First-principles data

When LiS2Sb [No. 15] is calculated with r2SCAN, the u_rms(S) along a at 298 K is 0.159 Å, the root mean square displacement (RMSD) of S along the crystallographic b axis at 298 K is 0.165 Å and the rms thermal displacement of S atoms parallel to c at 298 K is 0.131 Å. When C26H22Cl2IrN6 (P-1) is measured, the volume is 11.11 Å³/atom (298 K, diffraction). We ran r2SCAN+rVV10 on C26H22Cl2IrN6 [No. 2] and found that its mean atomic volume is 10.5 Å3/atom. We ran r2SCAN on recoil-free γ-ray resonance absorption by iridium-193 in IrNb2Si2 [No. 12] and found that its ΔE_Q(Ir) is 1.91 mm/s, its EFG V_zz (Ir) is 11.5 ×10²¹ V/m² and its iridium electric field gradient (EFG) asymmetry parameter is 0.71. When Cl incorporated on the O sublattice (Cl_O) in barium yttrium oxide (BaY2O4) [No. 62] (site 4c at 0.38 0.25 0.52, in the growth that favours it most) is calculated with r2SCAN with HSE06 band edges (remark: further charges may be stable), the formation energy for E_F in the middle of the band gap is 0.54 eV. When ZrRe2 [P63/mmc] is calculated with r2SCAN, the lowest plasmon excitation energy is 21.69 eV and the energy width ΔE of the hyperbolic window is 0.00 eV. We ran r2SCAN+rVV10 on bilayer ZnIn2S4 (remark: this method failed a lab check: work of separation) and found that its work of separation W_sep is 0.289 J m-2. We ran r2SCAN with spin–orbit coupling on InO3Ta [No. 12] and found that its carrier concentration n = p in the undoped material at 900 K is 1.1e+15 per cm³. When calomel (dimercury dichloride) is calculated with r2SCAN+rVV10, the EFG V_zz (Hg) is -51.5 ×10²¹ V/m², the mercury electric field gradient (EFG) asymmetry parameter is 0.00, the unsigned quadrupole coupling constant (QCC) of Hg is 482 MHz and the highest ν_NQR(Hg) is 241 MHz. When Ir2Sn3Y3 [No. 63] is calculated with r2SCAN, the EFG V_zz (Ir) is 21.1 ×10²¹ V/m², the iridium electric field gradient (EFG) asymmetry parameter is 0.21, the unsigned quadrupole coupling constant (QCC) of Ir is 416 MHz and the highest ν_NQR(Ir) is 209 MHz. We ran r2SCAN+rVV10 with HSE06 band edges on the orthorhombic KAuO2(011)/orthorhombic BiF3(010) interface (remark: this method missed its lab check) and found that its barrier height for electrons going from BiF3 to KAuO2 is -0.60 eV. We ran HSE06 on interstitial Si in orthorhombic Ca2Si [Pnma] and found that its (2+/+) CTL above the VBM is 0.01 eV, its (2+/+) CTL below the CBM is 0.70 eV, its (+/0) CTL above the VBM is 0.38 eV and its (+/0) CTL below the CBM is 0.33 eV. When SrFeN2 [P21/c] is calculated with r2SCAN, the formation energy from the elements is -0.56 eV atom⁻¹. When YAgCr2O8 [I-4m2] is calculated with r2SCAN, the root-mean-square displacement of Ag along one axis at 0 K is 0.044 Å, the root-mean-square displacement of Y along one axis at 0 K is 0.037 Å, the root-mean-square displacement of Cr along one axis at 0 K is 0.040 Å and the root-mean-square displacement of O along one axis at 0 K is 0.067 Å. We ran r2SCAN with spin–orbit coupling on cadmium(II) sulfide (CdS) [No. 186] and found that its intrinsic c-axis thermopower at 900 K is -739 μV K⁻¹. We ran r2SCAN+rVV10 on a cubic Rb2SnCl6(110)/cubic Ca3BiN(110) stack and found that its interface dipole barrier is 2.73 eV. When a cubic Cu3NbSe4(110)/cubic SiC2N4(110) stack is calculated with r2SCAN+rVV10, the W_sep is 0.42 J m-2 and the shortest film–substrate distance is 1.94 Å.